Calculated properties

## HfGeSeTe<sub>3</sub> (space group Cmc2<sub>1</sub>, #36)
rev-vdW-DF2 results
electron band mass: 0.39 mₑ

## MgPtO<sub>3</sub> (space group P6<sub>3</sub>22, #182)
r2SCAN+D3(BJ) results
remark: without LO-TO splitting
top zone-centre optical mode: 625 1/cm

## N (space group C2/c), at 4 GPa
rev-vdW-DF2 results
V/N: 14.4 Å³/atom

## Zr<sub>3</sub>TaGa<sub>2</sub> (space group P-3m1, #164), cell parameters taken from Zr<sub>3</sub>TaSn<sub>2</sub>
HSE06 results
mean density of states in a window of roughly ±0.2 eV centred on E<sub>F</sub>: 0.590 states/eV per atom

## Ru<sub>3</sub>Ga<sub>2</sub>B<sub>2</sub> (space group Cmmm, #65), +2.4% axial strain in the [001] direction
HSE06 results
theoretical band gap E<sub>g</sub>: 0.00 eV

## Fe<sub>2</sub>CoNi (space group P4/mmm, #123), -1.5% (110) biaxial strain
PBEsol results
mean density of states in a window of roughly ±0.2 eV centred on E<sub>F</sub>: 1.146 states/eV per atom
average electron speed at the Fermi level: 2.426 10⁵ m/s
spin polarization P close to the Fermi level: -74.61 %
largest single-site spin moment (m<sub>max</sub>): 2.634 Bohr magnetons
mean in-plane stress (negative in compression): -6.670 GPa

## B1 YN
r2SCAN results
ρ: 5.823 g/cc
mean NN distance: 2.448 angstrom
unit-cell parameter a: 4.896 angstrom
mean distance between the nitrogen site and the 6 closest atoms: 2.448 angstrom
experiment: density = 5.887 g/cm³ (X-ray), a = 4.877 Å (NaCl type, 296 K)

## TiAu<sub>6</sub>Sn (space group C2/m, #12)
r2SCAN results
mean distance between the tin site and the 12 closest atoms: 3.000 angstrom

## ZnMg5Se4Te2 (space group P3m1)
HSE06 results
theoretical minimum direct band gap: 1.777 eV

## CaSbO<sub>3</sub> (space group C2/m, #12)
PBEsol results
m<sub>h</sub>* (harmonic average over directions): 1.041 mₑ
Hill-averaged shear modulus G<sub>H</sub>: 51.56 GPa
VRH Young's modulus: 137.8 GPa
polycrystalline Poisson's ratio ν (Hill average): 0.337
longitudinal wave velocity of the polycrystalline aggregate: 6.368 km/s

## Mn<sub>3</sub>C<sub>4</sub> (space group Immm, #71), cell parameters taken from Mn<sub>3</sub>B<sub>4</sub>
PBEsol results
mean density of states in a window of roughly ±0.2 eV centred on E<sub>F</sub>: 0.689 states/eV per atom
spin polarization P close to the Fermi level: 10.01 %
largest single-site spin moment (m<sub>max</sub>): 2.058 Bohr magnetons

## RuAu<sub>2</sub>O<sub>5</sub> (space group I4mm, #107)
rev-vdW-DF2 results
mean density of states in a window of roughly ±0.2 eV centred on E<sub>F</sub>: 0.291 states/eV per atom

## Ta<sub>2</sub>Cr<sub>3</sub>Cu (space group R-3m, #166)
PBEsol results
theoretical band gap E<sub>g</sub>: 0.00 eV

## LiNbO3-type ZnGeO<sub>3</sub> (space group R3c, #161), -2.4% biaxial strain parallel to (11-20), zero out-of-plane strain
PBEsol results
median photon energy of the optical transitions: 9.610 eV
strain energy: 18.55 meV atom⁻¹
mean in-plane stress (negative in compression): -13.29 GPa

## Cs<sub>2</sub>InH<sub>5</sub> (space group P4/mmm, #123), -1% axial strain in the [110] direction
HSE06 results
unit-cell parameter a: 6.552 angstrom
length of lattice vector c: 4.135 angstrom
ρ: 3.608 g/cc
mean NN distance: 2.238 angstrom
distance from indium to the closest atom in its first coordination shell: 1.918 angstrom
largest In–ligand distance in the first coordination shell: 2.068 angstrom

## NbRh (space group P4/mmm, #123)
PBEsol results
mean density of states in a window of roughly ±0.2 eV centred on E<sub>F</sub>: 0.814 states/eV per atom
average electron speed at the Fermi level: 6.102 10⁵ m/s

## Zr<sub>3</sub>S<sub>2</sub>Se<sub>2</sub>Te<sub>2</sub> (space group P-3m1, #164)
BEEF-vdW results
mean density of states in a window of roughly ±0.2 eV centred on E<sub>F</sub>: 0.222 states/eV per atom

## PbSe (space group I4/mmm, #139)
SCAN results
median photon energy of the optical transitions: 2.914 eV

## V<sub>2</sub>Pd<sub>2</sub>GeSi (space group Pmc2<sub>1</sub>, #26), cell parameters taken from Ta<sub>2</sub>Pd<sub>2</sub>GeSi
HSEsol results
mean density of states in a window of roughly ±0.4 eV centred on E<sub>F</sub>: 0.410 states/eV per atom
spin polarization P close to the Fermi level: -8.05 %
largest single-site spin moment (m<sub>max</sub>): 1.985 Bohr magnetons

## Na2Ba2UO2S4 (space group P-1)
PBEsol results
V/N: 22.7 Å³/atom
experiment: volume = 22.92 Å³/atom (100 K, diffraction)

## Sr<sub>3</sub>Sc<sub>2</sub>ZrO<sub>9</sub> (space group P-3m1, #164)
PBEsol results
ΔH<sub>f</sub>: -3.00 eV/atom

## full-Heusler MnCo<sub>2</sub>Al
HSE12 results
mean density of states in a window of roughly ±0.2 eV centred on E<sub>F</sub>: 0.233 states/eV per atom
spin polarization P close to the Fermi level: 0.96 %
largest single-site spin moment (m<sub>max</sub>): 4.108 Bohr magnetons

## CoGeOS (space group P4/nmm, #129)
r2SCAN+rVV10 results
ΔH<sub>f</sub>: -0.56 eV/atom

## HfTi2Zn2Al2 (space group C2/m)
WC results
mean density of states in a window of roughly ±0.4 eV centred on E<sub>F</sub>: 0.756 states/eV per atom